{"formula": "orthorhombic KPbO(BO3)", "sg": "Pnma", "xc": "r2SCAN", "theoretical bandgap [eV]": 1.71}
{"formula": "cubic MgTiIrGa", "sg": "F-43m", "xc": "HSE06", "theoretical bandgap [eV]": 1.64}
{"formula": "La2Au2InBi", "sg": "Pmc21", "xc": "PBE", "theoretical bandgap [eV]": 0.00}
{"formula": "hexagonal CdMn3O4", "sg": "P63mc", "xc": "r2SCAN+U", "theoretical bandgap [eV]": 0.54}
{"formula": "vacancy-ordered double perovskite Rb2SnCl6", "sg": "Fm-3m", "xc": "HSE06", "theoretical bandgap [eV]": 3.89, "expt.": "optical gap = 4.42 eV (powder, diffuse reflectance)"}
{"formula": "chalcopyrite BeGeP2", "xc": "HSE06", "theoretical bandgap [eV]": 1.61}
{"formula": "Pb2GaCl7", "sg": "P31m", "xc": "HSE06", "theoretical bandgap [eV]": 4.27}
{"formula": "monoclinic ScNiBe2", "sg": "C2/m", "xc": "PBE", "theoretical bandgap [eV]": 0.00}